Computed values

[HISS] NiLi7 in Fm-3m: volume = 16.7 Å³ per atom
[MACE-MPA-0 (machine-learned potential)] As2 In4 N1 P1 in Cm, +1% uniaxial deformation along [001]: volume = 24.8 Å³ per atom
[PET-OMat-S+D3(BJ) (machine-learned potential)] Li2CdSnS3Se in Cm: volume = 22.8 Å³ per atom
[MACE-MPA-0 (machine-learned potential)] Cd1 Mg2 Te6 Zn3 in P3m1: volume = 25.7 Å³ per atom
[HSE06] Au3 Ge1 Sr2 in R-3m: volume = 22.9 Å³ per atom
[r2SCAN+D3(BJ)-ATM] Cd1 O4 Zn3 in R3m, -1.6% isotropic strain within the (11-20) plane: volume = 12.5 Å³ per atom
[PET-OMat-S (machine-learned potential)] Al2 Ga4 N4 P1 Sb1 in Cm: volume = 15.0 Å³ per atom
[PBEsol] Al1 Pt1 Ta1 in F-43m: volume = 18.1 Å³ per atom
[vdW-DF-cx] C1 N1 V1 W1 in P3m1, -0.8% uniaxial deformation along [11-20]: volume = 9.5 Å³ per atom
[N12] zincblende indium(III) nitride: volume = 15.4 Å³ per atom [expt.: InN (P63mc): volume 15.39 Å³/atom (diffraction)]
[GFN1-xTB (tight binding)] As2 In4 P1 Sb1 in I-42m: volume = 29.1 Å³ per atom
[PET-OMAD-S (machine-learned potential)] Ba1 Cl1 H1 S1 in P63mc: volume = 25.2 Å³ per atom
[PBEsol] F1 Na1 Ra1 S1 in P4/nmm: volume = 23.3 Å³ per atom
[r²SCAN] Ag1 In3 La2 in P3m1, pressurized to 1.5 GPa: volume = 27.2 Å³ per atom
[optB88-vdW] sudovikovite (platinum diselenide): volume = 22.1 Å³ per atom [expt.: volume 20.18 Å³/atom (diffraction)]
[LDA] 1T-vanadium disulfide: volume = 15.5 Å³ per atom
[PBEsol] Mg1 S3 Se2 Zn4 in R3m, +2.4% uniaxial deformation along [1-100]: volume = 21.3 Å³ per atom
[MACE-MPA-0+D3(BJ) (machine-learned potential)] nitrogen in Immm, pressurized to 4.5 GPa (remark: doubtful: it relaxed to a cell whose proportions differ from the given one's by over 8%): volume = 16.4 Å³ per atom
[r2SCAN-L] Pt2 V1 in I4/mmm: volume = 15.0 Å³ per atom [expt.: Pt2 V1 (Immm): volume 14.39 Å³/atom (diffraction)]
[PBEsol] Hg1 S2 Se1 Zn2 in Cm: volume = 22.1 Å³ per atom
[PBEsol+U] Mg1 Se2 Zn1 in R3m, -3.6% isotropic strain within the (0001) plane: volume = 22.7 Å³ per atom
[HISS] ZnZrF6 in R-3: volume = 16.3 Å³ per atom
[SCAN+rVV10] Pd1 Pt1 Se1 Te3 in Cm: volume = 22.8 Å³ per atom
[r²SCAN] PbHfO3 in R3m, -1.5% biaxial strain in the (0001) plane: volume = 14.0 Å³ per atom [expt.: unstrained PbHfO3 (Pbam): volume 14.12 Å³/atom (diffraction)]